PBEsol run on InGaPSb (space group Pmm2) (remark: without LO-TO splitting) finished: top optical phonon = 299 cm-1
rigid-ion Morse (force field) run on cubic BaSnO3 (space group Pm-3m), +1.5% uniaxial strain along [110] (remark: without LO-TO splitting) finished: top optical phonon = 672 cm-1; vs measured: BaSnO3 (cubic perovskite, Pm-3m): highest zone-centre phonon 723 cm⁻¹ (single crystal, LO3 mode, flux-grown, far-IR spectroscopy)
MACE-MPA-0 (machine-learned potential) run on CdSnO3 (space group R32) (remark: without LO-TO splitting) finished: top optical phonon = 600 cm-1
PBE run on KNbSe2 (potassium niobium selenide) (space group P63/mmc), under biaxial strain of -2% in the (0001) plane (remark: without LO-TO splitting) finished: top optical phonon = 305 cm-1
PBEsol run on ordered Sc0.6In0.4N (space group I4/mmm) (remark: without LO-TO splitting) finished: top optical phonon = 613 cm-1
GFN1-xTB (tight binding) run on CuPt-ordered GaAlAs2 (space group R3m), +1.5% uniaxial strain along [0001] (remark: without LO-TO splitting) finished: top optical phonon = 319 cm-1
PET-OMat-S (machine-learned potential) run on ordered ZnSe0.5Te0.5 (space group R3m), under biaxial strain of +1% in the (0001) plane (remark: without LO-TO splitting) finished: top optical phonon = 196 cm-1
LDA run on ordered In1.5Al0.5O3 (space group R3) (remark: without LO-TO splitting) finished: top optical phonon = 646 cm-1
PBE+D3(BJ) run on rock-salt SrS (space group Fm-3m) (remark: without LO-TO splitting) finished: top optical phonon = 187 cm-1; vs measured: zone-centre TO phonon 194 cm⁻¹ (NaCl type)
PET-OMat-S (machine-learned potential) run on ordered Na0.25Rb0.75H (space group Pmmm) (remark: without LO-TO splitting) finished: top optical phonon = 792 cm-1
GFN1-xTB (tight binding) run on B2NP (space group R3m) (remark: without LO-TO splitting) finished: top optical phonon = 953 cm-1
bond-order (force field) run on wurtzite cadmium(II) selenide (space group P63mc), under biaxial strain of +1.6% in the (11-20) plane (remark: without LO-TO splitting) finished: top optical phonon = 222 cm-1
rVV10 run on InSbSe3 (space group R3m), under biaxial strain of -0.75% in the (0001) plane (remark: without LO-TO splitting) finished: top optical phonon = 195 cm-1
r2SCAN run on Pt2Mo-type Ni2V, uniaxially strained by +1% along [100] (remark: without LO-TO splitting) finished: top optical phonon = 276 cm-1
WC run on barium copper sulfide fluoride (space group P4/nmm) (remark: without LO-TO splitting) finished: top optical phonon = 311 cm-1
PBEsol run on ordered PtGe0.4Si0.6 (space group C2/m) (remark: without LO-TO splitting) finished: top optical phonon = 387 cm-1
GFN1-xTB (tight binding) run on SSeW (space group P-6m2), -2.4% biaxial strain parallel to (0001), zero out-of-plane strain (remark: without LO-TO splitting) finished: top optical phonon = 460 cm-1; vs measured: SSeW (P3m1): highest zone-centre phonon 422 cm⁻¹ (film, 1 layer, 10 K, Raman)
SevenNet-0 (machine-learned potential) run on GeHfIn2O7 (space group Cm) (remark: without LO-TO splitting) finished: top optical phonon = 909 cm-1
PBE run on ordered AlP0.5Sb0.5 (space group R3m) (remark: without LO-TO splitting) finished: top optical phonon = 405 cm-1
PBE run on silver(I) sulfide (space group Pn-3m) (remark: without LO-TO splitting) finished: top optical phonon = 349 cm-1
PET-OMAD-S (machine-learned potential) run on V2NPO (space group P2/m) (remark: without LO-TO splitting) finished: top optical phonon = 776 cm-1
PBE+D3(BJ) run on ZnPb3O4 (zinc lead oxide) (space group P4mm), uniaxially strained by +0.5% along [100] (remark: without LO-TO splitting) finished: top optical phonon = 483 cm-1
PBEsol run on ilmenite-type ZnSnO3 (space group R-3), +1% biaxial strain in the (0001) plane (remark: without LO-TO splitting) finished: top optical phonon = 594 cm-1
PET-OMat-S (machine-learned potential) run on BaSn2 intermetallic (space group P-3m1) (remark: without LO-TO splitting) finished: top optical phonon = 140 cm-1
PBEsol run on RuSi2 (ruthenium silicide) (space group Fm-3m) (remark: without LO-TO splitting) finished: top optical phonon = 269 cm-1
r2SCAN run on CoAgAl2 intermetallic (space group P4/mmm), [001] axis strained by +2%, remaining dimensions unchanged (remark: without LO-TO splitting) finished: top optical phonon = 350 cm-1
PBE run on AsCa3Sb (space group Pmm2) (remark: without LO-TO splitting) finished: top optical phonon = 233 cm-1
PET-OMat-S (machine-learned potential) run on rocksalt titanium monocarbide (remark: without LO-TO splitting) finished: top optical phonon = 467 cm-1
Stillinger-Weber (force field) run on ordered Zn0.5Hg0.5Se0.5Te0.5 (space group Pmm2), under biaxial strain of +1% in the (100) plane (remark: without LO-TO splitting) finished: top optical phonon = 301 cm-1
PBEsol run on CdZnS2 (space group P3m1), -3% biaxial strain in the (11-20) plane, other dimensions held (remark: without LO-TO splitting) finished: top optical phonon = 357 cm-1
PBE run on K5NaTe3 (potassium sodium telluride) (space group P-62m) (remark: without LO-TO splitting) finished: top optical phonon = 214 cm-1
PBE run on B1 indium(III) nitride (remark: without LO-TO splitting) finished: top optical phonon = 244 cm-1; vs measured: InN (F-43m): highest zone-centre phonon 457 cm⁻¹ (film, Raman scattering)